Calculated properties

r²SCAN+rVV10 run on AgV3Se6 (P-31m) finished: max. atomic moment = 1.64 μB, saturation magnetic polarisation J_s = 0.23 T, magnitude of the spin polarisation P at the Fermi energy = 86 %, E(lowest non-FM order) − E(FM) = 5 meV per magnetic atom
DFT (r2SCAN) run on K₄MnO₃I₂ (P2₁/m) finished: theoretical direct band gap = 2.79 eV
DFT (r2SCAN) run on KRh₆Sn₄ (P-6m2) finished: theoretical energy band gap = 0.00 eV
DFT (r2SCAN) run on YPt₄Al (P6₃mc) finished: theoretical energy band gap = 0.00 eV
DFT (PBEsol) run on Tl2HgSnTe4 (I-42m) finished: net magnetic moment μ = 0.00 μ_B/atom
r²SCAN+rVV10 run on LiNb₂O₅(OH) (Pmn2₁) finished: net magnetic moment μ = 0.00 μ_B/atom
DFT (r2SCAN) run on Ca₃Al₄Si₂ (P-62m) finished: volume per atom = 23.4 Å3/atom
hybrid DFT (HSE06) run on GaTiTaO₆ (P4₂nm) finished: volume per atom = 10.6 Å3/atom
r²SCAN+rVV10 run on Gd₂SnI₂ (P-3m1) finished: max. atomic moment = 7.10 μB, saturation magnetic polarisation J_s = 0.00 T, E(lowest non-FM order) − E(FM) = -16 meV per magnetic atom
r²SCAN+U run on NaMnPd2O6 (C2/m) finished: theoretical direct band gap = 1.16 eV
HSEsol run on CuInSnSe₄ (I-4) finished: theoretical direct band gap = 1.31 eV, crystal density = 5.65 g/cc, E_hull (compound itself excluded from the hull) = 12 meV atom⁻¹; vs experiment: CuInSnSe4 (tetragonal): density 5.7 g/cm³ (experimental)
hybrid DFT (HSE06) run on LiAgCrO₄ (Cmcm) finished: theoretical energy band gap = 2.47 eV
r²SCAN+rVV10 run on AlNbCl₈ (Cmcm) finished: net magnetic moment μ = 0.00 μ_B/atom
hybrid DFT (HSE06) run on RbAl(SO₄)₂ (P-3) finished: theoretical direct band gap = 8.12 eV
DFT (r2SCAN) run on TbNbO₄ (Cmcm) finished: formation energy per atom = -3.29 eV atom⁻¹
DFT (r2SCAN) run on CoPd₂AuSn₄ (P2/m) finished: G-modulus = 42 GPa, E = 111 GPa
DFT (PBE) run on Sr₂LuBiO₆ (P2₁/c) finished: formation energy per atom = -2.42 eV atom⁻¹
DFT (r2SCAN) run on HfCoC2 (P4/nmm) finished: net magnetic moment μ = 0.00 μ_B/atom
DFT (r2SCAN) run on CeNb3O9 (C2/m) finished: volume per atom = 12.0 Å3/atom
DFT (PBEsol) run on Ni₃S₄ (Fd-3m) finished: net magnetic moment μ = 0.00 μ_B/atom
diffusion Monte Carlo on cohesion (with LDA's fixed nodes) run on BaCaBe₄P₄ (Cmmm) finished: cohesive energy E_coh from diffusion quantum Monte Carlo = 3.84 eV atom⁻¹
r²SCAN+rVV10 run on Cs₂Ag₂F₉ (C2/m) finished: formation energy per atom = -1.76 eV atom⁻¹
hybrid DFT (HSE06) run on AsTeCl (Amm2) finished: theoretical energy band gap = 1.44 eV
DFT (r2SCAN) run on NbIr (Pnma) finished: formation energy per atom = -0.56 eV atom⁻¹
hybrid DFT (HSE06) run on LiAuCl₂ (P6₂22) finished: net magnetic moment μ = 0.00 μ_B/atom
PBEsol+DMFT at 600 K, paramagnetic run on 3R-AgNiO₂ (R-3m), double counting: following, kelvin: 600 finished: E_g (DMFT, paramagnetic) = 0.0 eV, mass enhancement m*/m from DFT+DMFT = 3.3, γ_DMFT per f.u. = 32.0 mJ/(mol K²), largest long-lived local moment of the paramagnet along a single axis from dynamical mean-field theory = 1.1 μB, largest instantaneous local magnetic moment along one axis from DMFT = 1.54 μB
r²SCAN+U run on Mn2VO4 (C2/c) finished: max. atomic moment = 4.01 μB, saturation magnetic polarisation J_s = 0.00 T, E(lowest non-FM order) − E(FM) = -18 meV per magnetic atom
r²SCAN+rVV10 run on Dy₃TiBi₅ (Pnma) finished: volume per atom = 29.9 Å3/atom
DFT (r2SCAN) run on TaWC (P21212), no spin finished: G-modulus = 170 GPa, E = 434 GPa
hybrid DFT (HSE06) run on HgGaBS4 (I-4) finished: theoretical direct band gap = 2.76 eV
DFT (PBE) run on C15b-type YbCu₄In finished: volume per atom = 15.9 Å3/atom; vs experiment: volume 15.28 Å³/atom (diffraction)
r²SCAN+rVV10 run on RbUF₆ (Cmme) finished: formation energy per atom = -3.72 eV atom⁻¹; vs experiment: RbUF6 (C2/m): formation enthalpy -2720 kJ/mol (298.15 K, solution calorimetry)